ZrGeO4 (I41/amd): theory against experiment

Lattice constant c. Calculations give 6.262 Å with DFT-PBEsol, 6.257 Å with DFT-HSE06 and 6.275 Å with DFT-r2SCAN. Experiment gives 6.265 Å (powder, X-ray diffraction).

Lattice constant a. Calculations give 6.701 Å with DFT-HSE06, 6.712 Å with DFT-r2SCAN and 6.707 Å with DFT-PBEsol. In the lab it is 6.694 Å (powder, X-ray diffraction).